First-principles data

At the AM05 level, PbFe (P6/mmm) (parallel spins) shows an average volume per atom of 19.0 A^3/atom.

At the GGA-PBEsol level, wurtzite CdS (ε_[1-100] = +0.5%, uniaxial) shows an average volume per atom of 24.9 A^3/atom. Measurements on unstrained CdS (P63mc) find a volume of 25.12 Å³/atom (diffraction).

At the GGA-PBEsol level, TaNb3N4 (C2/c) shows an average volume per atom of 10.4 A^3/atom.

According to MACE-MPA-0 (machine-learned potential), Ga2AuAgLa (P4/nmm) has an average volume per atom of 21.8 A^3/atom.

According to GGA-PBEsol, InAuS2 (P4_2/m) (-0.5% (001) biaxial strain) (remark: doubtful: it relaxed to a cell whose proportions differ from the given one's by over 8%) has an average volume per atom of 28.6 A^3/atom.

According to vdW-DF-cx, Ga3Rh4Sc (R-3m) has an average volume per atom of 14.3 A^3/atom.

At the r²SCAN+D3(BJ) level, SnSe2 (P2_1/c) shows an average volume per atom of 31.9 A^3/atom. As measured, SnSe2 (P-3m1) has a volume of 25.73 Å³/atom (diffraction).

At the rVV10 level, C20H8N2S4 (P21) shows an average volume per atom of 11.8 A^3/atom. As measured, it has a volume of 12.16 Å³/atom (298 K, diffraction).

At the PET-OMat-S (machine-learned potential) level, Bi2MnSr (I-4m2) (external pressure of 1.5 GPa) shows an average volume per atom of 28.9 A^3/atom. Measurements on Bi2MnSr (I4/mmm) at ambient pressure find a volume of 30.32 Å³/atom (diffraction).

At the HSE level, Mn4ScLuC4 (F222) (+3.6% (001) biaxial strain) shows an average volume per atom of 11.0 A^3/atom.

At the GGA-PBEsol level, BAl3AsSb3 (P3m1) shows an average volume per atom of 25.3 A^3/atom.

At the SevenNet-l3i5 (machine-learned potential) level, IrMnSrAs2 (F222) (ε_[001] = -0.8%, uniaxial) shows an average volume per atom of 20.1 A^3/atom.

According to MACE-MPA-0 (machine-learned potential), MgCoIrSn (F-43m) (-1.5% biaxial strain in the (110) plane) has an average volume per atom of 15.1 A^3/atom.

According to MACE-MPA-0 (machine-learned potential), ScU3Cu8Si8 (I4mm) has an average volume per atom of 15.6 A^3/atom.

According to HSE06+D3, C30H18 (P2_1/c) (external pressure of 2 GPa) has an average volume per atom of 8.4 A^3/atom. Measurements on C30H18 (P21/c) at ambient pressure find a volume of 9.30 Å³/atom (100 K, diffraction).

At the PET-MAD-S 1.6 (machine-learned potential) level, CaAu4P2 (R-3m) shows an average volume per atom of 19.1 A^3/atom.